compound	space group	case	method	remark	calculated lowest direct bandgap [eV]	lab value
In$_3$GaTe$_2$Se$_2$	P3m1	+3% biaxial strain parallel to (0001), zero out-of-plane strain	B3LYP	doubtful: the step to a band edge, which was taken from another method's bands, may not hold here	0.263	-
Pb$_2$TiSnO$_6$	P4mm	ε_[001] = -1.2%, uniaxial	PBE	-	2.244	-
MoS2	-	sheet, +1% uniaxial strain along a shortest lattice vector	PBE	-	1.645	-
BN	Fmm2	ε_[100] = -1.2%, uniaxial	GW (G0W0@PBE)	-	6.283	BN (hexagonal (h-BN), P63/mmc): smallest direct gap 6.4 eV (film, 300 K, photocurrent spectroscopy)